DFT results

CsMn2PuCl8 [R-3] by hybrid DFT (HSE06) -> theoretical E$_g$^dir 3.72 eV
rhombohedral K$_2$PbSnBr$_6$ [R3, rhombohedral] by hybrid DFT (HSE06) -> theoretical E$_g$^dir 2.63 eV, theoretical E$_g$ (with SOC) 1.85 eV, theoretical minimum direct band gap with spin-orbit coupling 1.87 eV
C15H8ClFO2 [P-1] by hybrid DFT (HSE06) -> theoretical E$_g$^dir 3.77 eV, theoretical E$_g$ (with SOC) 3.66 eV
orthorhombic C$_7$H$_7$BrSe [Pna2$_1$, orthorhombic] by hybrid DFT (HSE06) -> theoretical E$_g$^dir 3.95 eV, theoretical E$_g$ (with SOC) 3.95 eV
NaNdFeWO6 [P21] by hybrid DFT (HSE06) (remark: 4f levels left out) -> theoretical E$_g$^dir 2.49 eV, theoretical E$_g$ (with SOC) 2.31 eV
orthorhombic YBiO$_3$ [Pnma, orthorhombic] by GW (G₀W₀@r²SCAN) -> theoretical E$_g$^dir 4.42 eV, Z(VBM) 0.77, renormalisation factor Z at the conduction-band minimum 0.82, theoretical E$_g$ (with SOC) 4.02 eV, theoretical minimum direct band gap with spin-orbit coupling 4.02 eV; vs expt.: YBiO3 (defective fluorite-type cubic, Fm-3m): smallest direct gap = 3.6 eV (film, spectroscopic ellipsometry and optical transmission)
orthorhombic RbCuPaS$_3$ [Cmcm, orthorhombic] by hybrid DFT (HSE06) -> theoretical E$_g$^dir 2.05 eV
CeCu2Se4Tl2 [C2/m] by hybrid DFT (HSE06) -> theoretical E$_g$^dir 1.43 eV, theoretical E$_g$ (with SOC) 1.01 eV, theoretical minimum direct band gap with spin-orbit coupling 1.31 eV
Li6BiP [R-3m] by hybrid DFT (HSE06) -> theoretical E$_g$^dir 1.98 eV, theoretical E$_g$ (with SOC) 0.44 eV, theoretical minimum direct band gap with spin-orbit coupling 1.45 eV
Tl2MgF4 [I4/mmm] by hybrid DFT (HSE06) -> theoretical E$_g$^dir 4.70 eV, theoretical E$_g$ (with SOC) 4.49 eV, theoretical minimum direct band gap with spin-orbit coupling 4.49 eV
Ca2MnZrO6 [P21/c] by r²SCAN+U -> theoretical E$_g$^dir 2.58 eV
trigonal KCdAsF$_6$ [P312, trigonal] by hybrid DFT (HSE06) -> theoretical E$_g$^dir 5.67 eV, theoretical E$_g$ (with SOC) 5.62 eV
monoclinic SbH$_4$PO$_4$F$_6$ [C2/c, monoclinic] by hybrid DFT (HSE06) -> theoretical E$_g$^dir 6.73 eV, theoretical E$_g$ (with SOC) 6.59 eV, theoretical minimum direct band gap with spin-orbit coupling 6.73 eV
Fr2LiCmI6 [Fm-3m] by hybrid DFT (HSE06) -> theoretical E$_g$^dir 4.05 eV, theoretical E$_g$ (with SOC) 3.69 eV
SbSBr [Pnma] by GW (G₀W₀@r²SCAN) -> theoretical E$_g$^dir 2.82 eV, Z(VBM) 0.76, renormalisation factor Z at the conduction-band minimum 0.79, theoretical E$_g$ (with SOC) 2.56 eV, theoretical minimum direct band gap with spin-orbit coupling 2.73 eV; vs expt.: band gap = 2.2 eV, band gap = 2.2 eV (single crystal, photoconductivity spectrum)
monoclinic AgPdF$_3$ [P2$_1$/m, monoclinic] by hybrid DFT (HSE06) -> theoretical E$_g$^dir 2.38 eV, theoretical E$_g$ (with SOC) 2.21 eV